DFT results

According to r2SCAN+rVV10, BiAgPo<sub>2</sub> (Pnma) has a density of 9.78 g/cm^3, a signed distance to the hull of all other phases (positive above) of 63 meV per atom and a cohesive energy E<sub>c</sub> of 2.69 eV per atom. At the r²SCAN level, titanium monotelluride (P6<sub>3</sub>/mmc) (remark: the magnetic order is undecided) shows a magnetization M of 0.00 μB/atom. According to HSE, ZrBaN<sub>2</sub> (P4/nmm) has a mean atomic volume of 18.1 Å3/atom. At the the learned potential PET-MAD (at r2SCAN's structures) level, Zr<sub>5</sub>SiSb<sub>3</sub> (P6<sub>3</sub>/mcm) shows an E<sub>f</sub> (MLIP) of -0.888 eV per atom, an energy above the mixture or the other candidate (machine-learning potential) of -6 meV per atom and a MLIP pressure at the DFT cell of 1 GPa. In the lab, PdLi2F6 (P42/mnm) shows a density of 4 g/cm³ (Na2SnF6 type, pycnometry). At the r2SCAN+rVV10 level, PdLi<sub>2</sub>F<sub>6</sub> (P4<sub>2</sub>/mnm) shows a density of 4.14 g/cm^3, a signed distance to the hull of all other phases (positive above) of -128 meV per atom and a cohesive energy E<sub>c</sub> of 3.77 eV per atom. At the r²SCAN level, Bi<sub>3</sub>Ba<sub>2</sub>F<sub>13</sub> (I4mm) shows a magnetization M of 0.00 μB/atom. At the an optimally tuned hybrid (PBE-based) level, TaBiBa<sub>2</sub>O<sub>6</sub> (R-3) shows a tuned fraction of short-range exact exchange of 21.9 % and a WF spread Ω for the orbital used to tune the hybrid of 1.40 Å². According to r²SCAN, BeRh<sub>3</sub>Ca<sub>2</sub> (P6<sub>3</sub>/mmc) has a formation energy from the elements of -0.41 eV per atom. According to r²SCAN, MoVInO<sub>7</sub> (P6<sub>3</sub>) has a mean atomic volume of 19.0 Å3/atom. According to r²SCAN, Eu3Be2Si4 (P-62m) has a rigidity modulus of 63.1 GPa and an E of 145 GPa. At the r2SCAN+U fit to orders, mean field level, ilmenite-type MnCoO<sub>3</sub> shows a mean-field T<sub>C</sub> from exchange constants fitted to the energies of magnetic configurations of 277 K. Measurements on GaSb (F-43m) find a band gap of 0.72 eV (zinc blende, 300 K, optical absorption). According to HSEsol, zinc-blende gallium antimonide (F-43m) has a calculated energy gap of 0.89 eV. At the r2SCAN+rVV10 level, ThNTe (I4/mmm) shows a calculated smallest direct gap of 0.10 eV. At the HSE level, Be<sub>2</sub>Bi<sub>2</sub>O<sub>5</sub> (C2) shows a calculated energy gap of 2.17 eV. Experimentally, Tl3AsS3 (R3m) has a density of 7.18 g/cm³ (ellisite, calculated from X-ray cell). According to r2SCAN+rVV10, ellisite (Tl<sub>3</sub>AsS<sub>3</sub>) (R3m) has a density of 6.91 g/cm^3, a signed distance to the hull of all other phases (positive above) of 94 meV per atom and a cohesive energy E<sub>c</sub> of 3.07 eV per atom. According to HSE, ZrCdRbF<sub>7</sub> (Cmcm) has a calculated energy gap of 7.55 eV. At the GGA-PBE level, Mn2GaC MAX phase (P63/mmc) shows a formation energy from the elements of -0.13 eV per atom. According to r²SCAN, Eu2BeZnSi2 (Pmmn) has a magnetization M of 2.35 μB/atom. According to r2SCAN+U, TiAgF<sub>6</sub> (C2) (remark: the magnetic order is undecided) has a largest site-resolved magnetic moment of 0.52 μ_B, a saturation magnetization of 0.10 T and an E(lowest non-FM order) − E(FM) of 0.0 meV per magnetic atom. At the r2SCAN+rVV10 with independent particles and G0W0's gap, where absorption reaches 1 per μm level, potassium phosphide (P6<sub>3</sub>/mmc) (gap: G0W0, wavelength: 589, thickness: 500) (remark: by direct transitions alone, 0.11 eV above the indirect gap) shows a threshold energy hν for an absorption coefficient of 1 per micron of 1.21 eV. According to r2SCANh, FeCuCs<sub>2</sub>Br<sub>6</sub> (I4/mmm) has a largest site-resolved magnetic moment of 3.95 μ_B and a saturation magnetization of 0.00 T. Measurements on MnSe (Fm-3m) find a density of 5.59 g/cm³ and a cohesive energy of 680 kJ/mol (heats of formation). According to r²SCAN, NiAs-type manganese selenide (P6<sub>3</sub>/mmc) has a density of 5.63 g/cm^3, a signed distance to the hull of all other phases (positive above) of 14 meV per atom and a cohesive energy E<sub>c</sub> of 3.80 eV per atom. At the r²SCAN level, Ba2NiTaO6 (R3m) shows a formation energy from the elements of -2.75 eV per atom. According to HSE, TcMnSm<sub>2</sub>O<sub>6</sub> (P2<sub>1</sub>/c) (remark: 4f moments left out) has a magnetization M of 0.20 μB/atom. According to r2SCAN+rVV10, HgAgKSe<sub>2</sub> (Cmc2<sub>1</sub>) has a formation energy from the elements of -0.60 eV per atom. At the r2SCAN+U level, CrAgRb<sub>2</sub>F<sub>6</sub> (Fm-3m) shows a formation energy from the elements of -2.76 eV per atom. At the r²SCAN level, MgCs<sub>2</sub>I<sub>2</sub>Cl<sub>4</sub> (P4/mmm) shows a magnetization M of 0.00 μB/atom. At the r2SCAN+U level, TcTiMn2O6 (R3, No. 146) shows a formation energy from the elements of -2.35 eV per atom. According to r²SCAN, LaMnSb (P4/nmm) has a magnetization M of 1.07 μB/atom. At the r²SCAN level, Gd2NF3 (Pmc21) shows a density of 7.85 g/cm^3, a signed distance to the hull of all other phases (positive above) of 94 meV per atom and a cohesive energy E<sub>c</sub> of 6.03 eV per atom. According to r²SCAN, Pd<sub>3</sub>HgS<sub>4</sub> (Pm-3n) has a mean atomic volume of 18.4 Å3/atom. According to HSE, ZrHf<sub>2</sub>O<sub>6</sub> (P-62m) has a calculated energy gap of 3.61 eV.